Calculated properties

Calculations on the (010) surface of MnCu2Zn6 (C2/m) (7.6 Å film) with HSE12 (remark: not the ground state) yield a maximum local spin moment of 4.382 μB.
Calculations on orthorhombic Co2CuF8Sr (010) (Cmmm, no. 65) (d_slab = 7.2 Å) with HISS yield a maximum local spin moment of 2.728 μB.
With r2SCAN meta-GGA, we obtain for the neutral H_i defect in monoclinic AlNbO4 (C2/c, no. 15) (simulation box of 24 atoms) (remark: doubtful: the result may have an error that comes from the set-up or the analysis) a maximum local spin moment of 0.507 μB.
With r2SCAN meta-GGA, we obtain for monoclinic Al10Cu2FeLa2Mo (C2, no. 5) (remark: doubtful) a maximum local spin moment of 1.755 μB.
Calculations on a neutral Ir vacancy (site 2 of 3) in K3Ir2O6 (R-3) (44-atom cell) with TM (remark: doubtful: differences from other cells or methods may come from unequal k-meshes, smearings or other settings) yield a maximum local spin moment of 1.340 μB.
Calculations on Gd3BiO7 (Cmcm) with EV93 yield a maximum local spin moment of 6.751 μB.
Calculations on Ca2NiTe4O10Cl2 (P-1) with r2SCAN+rVV10 yield a maximum local spin moment of 1.639 μB.
With rSCAN, we obtain for CdFeC2O6 (R-3) a maximum local spin moment of 3.691 μB.
With PBEsol+U+SOC, we obtain for tetragonal Li3O4U (I4/mmm, no. 139) a maximum local spin moment of 0.755 μB and a largest magnitude of the atomic orbital moment μL of 1.052 μB.
With HSE06 hybrid DFT, we obtain for rhombohedral CoLa2MnO6 (11-20) (R-3, no. 148) (d_slab = 10.9 Å) a maximum local spin moment of 2.857 μB.
With PBEsol+U, we obtain for tetragonal CaO4Ru (I41, no. 80) a maximum local spin moment of 0.955 μB.
Calculations on the Te_Sb defect in trigonal Ca2RaSb2 (P-3m1, no. 164) (substitution level 1/12) with AM05 yield a maximum local spin moment of 0.026 μB.
Calculations on the Mo_Nb defect (site 2 of 2) in monoclinic GeMgNb2O8 (Cm, no. 8) (substitution level 1/8) with r2SCAN meta-GGA (remark: doubtful: two programs disagree under PBEsol) yield a maximum local spin moment of 0.484 μB.
With HSE06 hybrid DFT, we obtain for rhombohedral O3ScV (R-3, no. 148) a maximum local spin moment of 1.659 μB.
Calculations on tetragonal O2V (I4/m, no. 87) with HSE06 hybrid DFT yield a maximum local spin moment of 0.880 μB.
Calculations on hexagonal AmCO5Rb (P63/mmc, no. 194) with EV93 yield a maximum local spin moment of 4.388 μB.
With HSE06 hybrid DFT, we obtain for cubic Br6Cs2NaTi (110) (Fm-3m, no. 225) (d_slab = 15.4 Å) a maximum local spin moment of 0.915 μB.
Calculations on triclinic Ac2MnO2Se2 (P-1, no. 2) with r2SCAN meta-GGA yield a maximum local spin moment of 4.141 μB.
Calculations on rhombohedral O3TiV (R32, no. 155) with LDA+U yield a maximum local spin moment of 2.243 μB.
With HISS, we obtain for the (010) surface of Ag2CrGaF8 (Cmmm) (11.4 Å film) a maximum local spin moment of 2.578 μB.
Calculations on hexagonal S8Ta2VW (P-6m2, no. 187) with HISS yield a maximum local spin moment of 1.208 μB.
Calculations on tetragonal ordered USi0.5Ge0.5O4 (I-4, no. 82) with GGA-PBEsol yield a maximum local spin moment of 1.664 μB and an energy relative to the composition-weighted average of UGeO4 and USiO4 in their I41/a forms of 5.725 meV per atom.
Calculations on monoclinic I6Mn2Pb (C2/m, no. 12) with r2SCAN+rVV10 yield a maximum local spin moment of 4.646 μB.
Calculations on monoclinic Cd4NO15Sn8Zn4 (Cm, no. 8) with r2SCAN+D3(BJ) (remark: doubtful: the moment doesn't fit the electron count, so bands are partly filled on this k-mesh) yield a maximum local spin moment of 0.116 μB.
Calculations on tetragonal CoO6Sr2W (100) (I4/m, no. 87) (d_slab = 5.5 Å) with GGA-PBEsol (remark: not the ground state) yield a maximum local spin moment of 2.199 μB.
Calculations on popovite (As2Cu5O10) with r2SCAN meta-GGA yield a maximum local spin moment of 0.700 μB.
With GGA-PBEsol, we obtain for BaNi2P2O8 (R-3) a maximum local spin moment of 1.577 μB. When it is measured, the ordered moment is 2 μB (for Ni, 4.2 K, neutron diffraction).
Calculations on trigonal F6GaInMn (11-20) (P312, no. 149) (d_slab = 8.1 Å) with HSE06 hybrid DFT yield a maximum local spin moment of 4.459 μB.
Calculations on a (11-20) film of FrCrSe2 (about 8 Å thick (on the ordered crystal's own axes)) with MGGAC yield a maximum local spin moment of 3.229 μB.
With SOGGA11, we obtain for wolframite-type NiMoO4 (P2/c) (remark: not the ground state) a maximum local spin moment of 1.528 μB. In experiments on NiMoO4 (C2/m), the ordered moment is 1.62 μB (for Ni, 1.5 K, neutron powder diffraction).
With DFT-LDA, we obtain for the neutral Va_O defect (next to 1 W) in hexagonal O3W (P63/mcm, no. 193) (simulation box of 24 atoms) a maximum local spin moment of 0.000 μB.
Calculations on the Ti_Sb defect (next to 6 Te) in trigonal GeSSb4Te6 (P-3m1, no. 164) (substitution level 1/16) with r2SCAN+rVV10 (remark: doubtful: the run may have ended in a false, metastable or unconverged electronic or spin state) yield a maximum local spin moment of 1.028 μB.